[DFT (LDA)] CuIrIn₄ in P4/mmm, #123 (remark: doubtful): energy relative to the composition-weighted average of IrIn₂ and CuIn₂ in their Fm3̄m forms = -7.018 meV/atom
[DFT-PBEsol] FeNi6Zn in P4/mmm, neutral Ni vacancy (next to 4 Fe and 8 Ni), 32-atom cell: electronic density of states near the Fermi level (within about 0.4 eV) = 0.954 states/eV per atom, spin polarization near the Fermi level = -36.03 %, net spin magnetisation per cell = 21.58 μ_B, max. atomic spin moment ms = 2.778 μ_B
[DFT-PBEsol] CaRu₂O₆ in P3̄1m, #162: V/N = 12.4 Å3/atom
[MACE-MPA-0 (machine-learned potential)] Ta₃VMn₄Co₈ in Pm3̄m, #221: V/N = 13.0 Å3/atom
[DFT-HSE06] CaSc₂Pd₂ in P4/mbm, #127, neutral Pd interstitial (Pdᵢ), vs. pure elements, 30 atoms/cell (remark: doubtful: it includes the strain energy of another functional's geometry): defect formation enthalpy ΔHf = -0.93 eV
[rev-vdW-DF2] RhPd in P3m1, #156, (112̄0) facet, 8.1 Å thick film: electronic density of states near the Fermi level (within about 0.2 eV) = 1.759 states/eV per atom
[DFT-HSE06] HfTa₄Nb₅ in P4/mmm, #123, (110) facet, 9.3 Å thick film: calculated band gap = 0.00 eV
[r²SCAN+SOC] La₆IrSn₂ in P6̄2m, #189 (remark: doubtful: it includes the strain energy of another functional's geometry): heat of formation = -0.70 eV/atom
[DFT-PBEsol] YIrSn in Pnma, (001) surface, 4.0 Å film: γ_surf = 1.26 J m-2
[DFT-PBEsol] BaCoSi in P4/nmm, neutral Ba interstitial, 24-atom cell: electronic density of states near the Fermi level (within about 0.4 eV) = 0.755 states/eV per atom, max. atomic spin moment ms = 0.000 μ_B
[DFT-HSE06] Ti₂MoAu in Fm3̄m, #225, (110) facet, 4.5 Å thick film: calculated band gap = 0.00 eV
[r²SCAN+rVV10] LiFeW₂O₈ in C2/c, #15 (remark: not the ground state): max. atomic spin moment ms = 4.031 μ_B [experiment: ordered moment 4.2 μB (for Fe, give or take 0.1, the amplitude of a nearly circular cycloid, at 5 K, by neutron diffraction, on a powder)]
[DFT-r2SCAN] ZrInAl2 in I-4m2, neutral In-on-Zr antisite, 36-atom cell: avg. 1NN radial relaxation around the defect (+ outward, − inward) = 0.044 Å, displacement d_max of the most displaced host atom = 0.067 Å
[DFT-r2SCAN] Y2C in P-3m1, (11-20) surface, 7.1 Å film: mean distance to the closest neighbouring atom = 2.288 Å, height difference between the highest and lowest nuclei in the film = 5.415 Å, shortest interatomic contact = 2.267 Å
[BEEF-vdW] Sc₂Ni₆Si in C2/m, #12, (110) facet, 8.6 Å thick film: electronic density of states near the Fermi level (within about 0.2 eV) = 0.704 states/eV per atom
[DFT-PBEsol] Ag₄Cu₃ in I4/mmm, #139: electronic density of states near the Fermi level (within about 0.2 eV) = 0.281 states/eV per atom
[BEEF-vdW] BaScAuTe3 in Cmcm, (110) surface, 12.5 Å film (remark: doubtful: the cells may differ in a second way, such as a distortion that only some of them made, so their differences needn't come from the stated change): IP = 5.01 eV
[DFT-r2SCAN] V4AlSe8 in F-43m, (001) surface, 10.1 Å film: max. atomic spin moment ms = 1.863 μ_B
[DFT (LDA)] BaNiGe, (001) film, about 8 Å thick (on the ordered crystal's own axes), with Sn for the outermost Ge: electronic density of states near the Fermi level (within about 0.2 eV) = 0.963 states/eV per atom
[PET-MAD-S 1.6 (machine-learned potential)] Hf₂N₂Se in Immm, #71, (010) facet, 12.3 Å thick film: γ_surf = 1.04 J m-2
[PET-MAD-S 1.6 (machine-learned potential)] Ba₃SiCl₂ in Immm, #71, Te substituting for Cl (TeCl), 1 of 10 replaced: substitutional energy = 0.73 eV
[DFT-r2SCAN] Hf₄AuGaN₂ in P6̄m2, #187, (112̄0) facet, 8.0 Å thick film: calculated band gap = 0.00 eV
[DFT-PBEsol] Th₃N₄ in R3̄m, #166, neutral N interstitial (Nᵢ), 28-atom supercell, N-rich conditions: defect formation enthalpy ΔHf = 1.69 eV
[DFT-PBEsol] N-phase NaNbO₃, Cd substituting for Na (CdNa), 1 of 8 replaced (remark: doubtful): net spin magnetisation per cell = 0.309 μ_B, max. atomic spin moment ms = 0.039 μ_B
[DFT-PBEsol] phi-AgIn2 in I4/mcm, Y substituting for Ag, 12.5% Y: electronic density of states near the Fermi level (within about 0.4 eV) = 0.408 states/eV per atom
[DFT-r2SCAN] Ba₂SrZn₂Ga₂ in R3̄m, #166, (112̄0) facet, 4.5 Å thick film: vacuum work function = 2.54 eV
[AM05] CrCo2 in Cmcm, (010) surface, 6.4 Å film: electronic density of states near the Fermi level (within about 0.2 eV) = 1.364 states/eV per atom, spin polarization near the Fermi level = -13.49 %, max. atomic spin moment ms = 0.911 μ_B
[DFT-HSE06] Ag₂CuInS₄ in I4̄, #82, (100) facet, 5.6 Å thick film (remark: doubtful: it includes the strain energy of another functional's geometry): γ_surf = 0.12 J m-2
[DFT-PBEsol] Sc₃HfSn₂C₂ in P3m1, #156, (112̄0) facet, 5.0 Å thick film: γ_surf = 1.88 J m-2
[optPBE-vdW] IrNi₂Sb₆ in P3̄1m, #162: electronic density of states near the Fermi level (within about 0.2 eV) = 0.338 states/eV per atom
[DFT-PBEsol] InGa4P4Sb in Imm2, (100) surface, 4.0 Å film: IP = 5.41 eV
[DFT-r2SCAN] Ba₂WO₃F₄ in Cc, #9 (remark: doubtful: it includes the strain energy of another functional's geometry): heat of formation = -3.44 eV/atom